Simulation summary

Compound  Space group  System  experiment  Method  Remark  Result
Ba4SeTe3  Cmmm  on the lattice of Pb4SeTe3  -  DFT (PBEsol)  -  calculated Eg (direct) 0.865 eV
wurtzite gallium(III) arsenide  P63mc  (11-20)-plane biaxial strain: -3%  GaAs (P63mc): highest zone-centre phonon = 267 cm⁻¹ (nanostructure, Raman scattering at room temperature)  Tersoff (force field)  without LO-TO splitting  highest phonon wavenumber at q = 0 (without LO–TO splitting) 366 1/cm
K2NiF4-type Rb2MgF4  I4/mmm  +1% uniaxial strain along [100]  -  r2SCAN+D3(BJ)  -  strain energy 0.271 meV atom⁻¹; uniaxial normal stress (compression negative) 0.801 GPa
vacancy-ordered double perovskite cesium hafnium bromide  -  using the Cs2HfCl6 cell parameters  -  DFT (r2SCAN)  -  minimum optical phonon frequency ω_min at the Γ point (imaginary modes negative) 45.41 1/cm
CdLi2Se4Si  I-4  -2.4% axial strain in the [100] direction  -  hybrid DFT (HSE06)  -  cell length c 11.24 Å; density ρ 4.042 g/cm³; average nearest-neighbour interatomic distance 2.395 Å; shortest center-to-vertex distance in the Si coordination polyhedron 2.277 Å; longest Si–neighbour distance in the first coordination sphere 2.279 Å; average lateral strain 0.829 %
SSb3ScTe5  R3m  -  -  hybrid DFT (HSE06)  -  calculated Eg (direct) 0.714 eV; direction-averaged hole mass mh (harmonic mean) 0.396 m₀
CaZnSn  P63/mmc  -  -  DFT (r2SCAN)  -  density ρ 4.948 g/cm³; average nearest-neighbour interatomic distance 2.868 Å; cell length a 4.539 Å; cell length c 8.432 Å; ⟨dNN⟩ (Ca site, 12-fold coordination) 3.363 Å
MoN2Zr  Amm2  -  -  PET-OMat-S (machine-learned potential)  -  V/N 11 A^3/atom
SSe3Sn4Te4  Cm  -  -  HSE06+D3(BJ)  -  calculated bandgap 0.0 eV
CaGe2Ru2  I4/mmm  -  -  MACE-MPA-0 (machine-learned potential)  -  V/N 19 A^3/atom
AlLi2Se4Tl  I-4  (001)-plane biaxial strain: -1%  -  PBEsol+D3(BJ)  -  V/N 24 A^3/atom
AsBiSb2Sn2Zn2  C2  -  -  HISS  -  V/N 30 A^3/atom
Hf2SSb  R3m  -  -  BLYP  -  calculated bandgap 0.0 eV
CSi7  P-4m2  pressure: 15 GPa  -  hybrid DFT (HSE06)  -  V/N 16 A^3/atom
Nb3GaC2  P63/mmc  -  -  SOGGA11  -  V/N 13 A^3/atom
AgZnSn  P63mc  -  -  DFT-LDA  -  V/N 22 A^3/atom
Au2BaP4  Immm  using the BaNi2P4 cell parameters  -  DFT (r2SCAN)  -  density of states within about 0.2 eV of the Fermi energy 0.322 states/eV per atom
InPd2Pt  P4/mmm  -  -  DFT (PBEsol)  -  elastic constant C13 170.5 GPa; elastic constant C33 233.3 GPa; elastic constant C44 89.07 GPa; intraband plasma frequency ωp (isotropic average) 5.050 eV; free-carrier plasma energy in the ab plane 4.779 eV; bare c-axis plasma frequency ωp,c 5.552 eV
CsClF2  R-3m  -  -  MS1  -  conduction-band effective mass 1.47 m₀
wurtzite magnesium telluride  -  -1% axial strain in the [11-20] direction  -  DFT (r2SCAN)  without LO-TO splitting  highest phonon wavenumber at q = 0 (without LO–TO splitting) 266 1/cm
CuGaNi  Amm2  -  -  OFR2  -  density of states within about 0.2 eV of the Fermi energy 0.378 states/eV per atom
GeInTe2  R-3m  +1% axial strain in the [1-100] direction  -  DFT (PBEsol)  -  density of states within about 0.2 eV of the Fermi energy 0.417 states/eV per atom; average Fermi velocity 7.494 10⁵ m/s; strain energy 0.388 meV atom⁻¹; uniaxial normal stress (compression negative) 0.456 GPa
Ca2InO6Sb  C2/m  (100)-plane biaxial strain: +1.6%  -  DFT (PBEsol)  -  strain energy 5.719 meV atom⁻¹; average of the two in-plane principal stresses (tension taken as positive) 4.443 GPa
CuS2Y  P3m1  -  -  DFT (r2SCAN)  -  minimum optical phonon frequency ω_min at the Γ point (imaginary modes negative) 84.44 1/cm